{"formula": "monoclinic Rb₂PbSi₂O₇", "sg": "C2/c", "xc": "r2SCAN meta-GGA", "electron effective mass at 7° from the a axis [m_0]": 0.59, "effective mass of electrons along the crystallographic b axis [m_0]": 0.90, "electron effective mass in a direction tilted 7 degrees from the perpendicular to the ab plane [m_0]": 1.0}
{"formula": "tetragonal Ba₃Lu₂O₆", "sg": "I4/mmm", "xc": "r2SCAN meta-GGA", "B0 [GPa]": 97}
{"formula": "triclinic Sr₃YCr₂O₈", "sg": "P1", "xc": "r²SCAN+U", "heat of formation [eV per atom]": -2.98}
{"formula": "α-tungsten(VI) chloride", "xc": "r²SCAN+rVV10", "number of 5d electrons per tungsten atom in filled states": 4.2, "number of 3p electrons per chlorine atom in filled states": 5.2, "occupied Cl 3p band centre relative to the VBM [eV]": -1.71}
{"formula": "trigonal Sr₃Cu₂FeO₉", "sg": "P-3m1", "xc": "r2SCAN meta-GGA", "mean atomic volume [Å³/atom]": 11.3}
{"formula": "InRhF6", "sg": "C2/m", "xc": "r²SCAN+rVV10", "nearest-neighbour Rh–F distance [Å]": 1.97, "nearest-neighbour In–F distance [Å]": 2.05}
{"formula": "tetragonal Ni₂PtSi", "sg": "I4/mcm", "xc": "r2SCAN meta-GGA", "average net Bader charge per Ni atom [e]": 0.00, "average net Bader charge per Pt atom [e]": -0.96, "average net Bader charge per Si atom [e]": 0.97}
{"formula": "Mg5Pd6Zn", "sg": "Immm", "xc": "r2SCAN meta-GGA", "interband ε2 at 0.5 eV": 45, "interband ε2 at 0.75 eV": 15, "interband ε2 at 1 eV": 8.5, "interband ε2 at 1.25 eV": 6.2, "interband ε2 at 1.5 eV": 5.6, "interband ε2 at 2 eV": 7.3}
{"formula": "tetragonal Ba₂SrSnN", "sg": "P4/mmm", "xc": "r²SCAN+rVV10", "net magnetization [μ_B/atom]": 0.16}
{"formula": "monoclinic Nd₅O₄(TeO₃)₂Cl₃", "sg": "C2/m", "xc": "r2SCAN meta-GGA", "principal EFG component Vzz at the Te site [×10²¹ V/m²]": -49.0, "tellurium electric field gradient (EFG) asymmetry parameter": 0.16}
{"formula": "monoclinic Er(SeO₃)F", "sg": "P2₁/c", "xc": "r2SCAN meta-GGA", "CBM effective mass [m_0]": 1.60}
{"formula": "triclinic ZnInAlTe₂Se₂", "sg": "P1", "xc": "r²SCAN with spin–orbit coupling", "spin-splitting energy ΔE (VB) [meV]": 13, "k-linear spin-splitting coefficient of the valence band [eV Å]": 0.33, "conduction-band spin splitting Δc [meV]": 10, "linear spin-splitting coefficient of the conduction band [eV Å]": 0.45}
{"formula": "triclinic LaVSe₄", "sg": "P-1", "xc": "r²SCAN+rVV10", "electron effective mass at 2° from the a axis [m_0]": 1.0, "electron effective mass at 6° from the normal to the ac plane [m_0]": 3.0, "me* at 7° from c [m_0]": 20}
{"formula": "C22H22Cl2S2", "sg": "P-1", "xc": "r²SCAN+rVV10", "effective electron mass along a direction 7° from [010] [m_0]": 1.8, "electron effective mass m* along a direction tilted 7° from the reciprocal axis a* [m_0]": 4.5, "electron effective mass in a direction tilted 5 degrees from the perpendicular to the ab plane [m_0]": 38}
{"formula": "tetragonal MgPd₆Pt₂", "sg": "P4₂/mnm", "xc": "r2SCAN meta-GGA", "calculated band gap [eV]": 0.00}
{"formula": "tetragonal SrNb₇O₉", "sg": "P4/mmm", "xc": "r2SCAN meta-GGA", "mean atomic volume [Å³/atom]": 12.7}
{"formula": "monoclinic Y₃Ti₃O₈Se₂", "sg": "P2₁/m", "xc": "r²SCAN+U", "number of 4p electrons per selenium atom in filled states": 4.8, "occupied Se 4p band centre relative to the VBM [eV]": -2.08}
{"formula": "monoclinic Ba₂InSe₄", "sg": "P2₁/m", "xc": "HSE06 hybrid DFT", "calculated band gap including spin-orbit coupling [eV]": 0.00}
{"formula": "tetragonal NdCuOTe", "sg": "P4/nmm", "xc": "HSE06 hybrid DFT", "remark": "4f levels left out", "calculated direct gap Eg^dir [eV]": 2.58, "calculated band gap including spin-orbit coupling [eV]": 2.01, "calculated minimum vertical band gap in the presence of SOC [eV]": 2.39, "experiment": "band gap = 2.26 eV (293 K, optical absorption edge)"}
{"formula": "monoclinic K₂InP₂S₇", "sg": "C2/m", "xc": "r²SCAN+rVV10", "DOS effective mass md* of the conduction band [m_0]": 2.4, "NC (300 K) [per cm³]": 9.4e+19, "spacing of the two lowest CBs [eV]": 0.31, "hole effective mass [m_0]": 3.1, "effective hole mass for density of states calculations [m_0]": 5.0, "Nv at 300 K [per cm³]": 2.8e+20}
{"formula": "trigonal Rb₃Pb₂SnCl₉", "sg": "P-3m1", "xc": "r²SCAN+rVV10", "nearest-neighbour Sn–Cl distance [Å]": 2.76, "nearest-neighbour Pb–Cl distance [Å]": 2.79, "nearest-neighbour Rb–Cl distance [Å]": 3.59}
{"formula": "tetragonal Cs₂PaBr₅Cl", "sg": "I4mm", "xc": "r²SCAN+rVV10", "mean Bader atomic volume of cesium [Å3]": 39.2, "mean Bader atomic volume of protactinium [Å3]": 20.1, "mean Bader atomic volume of bromine [Å3]": 39.3, "mean Bader atomic volume of chlorine [Å3]": 34.9}
{"formula": "monoclinic La₃Zn₂Ge₄", "sg": "C2/m", "xc": "r2SCAN meta-GGA", "ratio of absorption cross-section to particle volume for a small sphere suspended in water at wavelengths of 400 to 700 nm [μm²/μm³]": 12, "ratio of absorption cross-section to particle volume for a small sphere suspended in water at wavelengths of 700 to 1350 nm [μm²/μm³]": 4.4}
{"formula": "triclinic C₂₀H₃₂MnN₆O₁₂", "sg": "P-1", "xc": "r²SCAN+rVV10 shifted to the HSE06 gap", "n∞": 1.62, "high-frequency dielectric constant": 2.61, "optical constant n at 589 nm": 1.64, "long-wavelength Δn": 0.276, "optical birefringence at 589 nm": 0.300, "Abbe number Vd": 41}
{"formula": "monoclinic NaPb₂MoF₈", "sg": "P2/m", "xc": "r²SCAN+U", "mean atomic volume [Å³/atom]": 15.7}
{"formula": "VCoRuZn", "sg": "F-43m", "xc": "r2SCAN meta-GGA", "heat of formation [eV per atom]": -0.21}
{"formula": "orthorhombic LaInSnGe", "sg": "Pmmm", "xc": "r2SCAN meta-GGA", "energy width ΔE of the hyperbolic window [eV]": 0.00, "average interband ε₂ between 800 and 2500 nm": 41}
{"formula": "BaYbZn2Sn2", "sg": "P-3m1", "xc": "r2SCAN meta-GGA", "ε′(633 nm)": 10, "optical dielectric constant (imaginary part, 633 nm)": 22}
{"formula": "monoclinic EuPS₃", "sg": "P2₁/c", "xc": "r2SCAN meta-GGA", "shear modulus [GPa]": 18.6, "elastic modulus (E) [GPa]": 47.3, "Poisson ratio": 0.27, "ρ [g/cm3]": 3.97, "bulk modulus B [GPa]": 34.1, "universal anisotropy index A^U": 0.51}
{"formula": "orthorhombic Co₂Pd₂Pt", "sg": "Immm", "xc": "r2SCAN meta-GGA", "CIELAB lightness L*": 85, "redness (a*)": 0.00, "yellowness (b*)": 2, "chroma C*": 2}
{"formula": "monoclinic Eu₂Fe(BO₃)₂", "sg": "C2/m", "xc": "r²SCAN+U", "m(Eu) [μ_B]": 6.75, "m(Fe) [μ_B]": -3.44}
{"formula": "tetragonal C₈H₂₄N₄P₄", "sg": "I4₁/a", "xc": "HSE06 hybrid DFT", "calculated band gap [eV]": 5.50}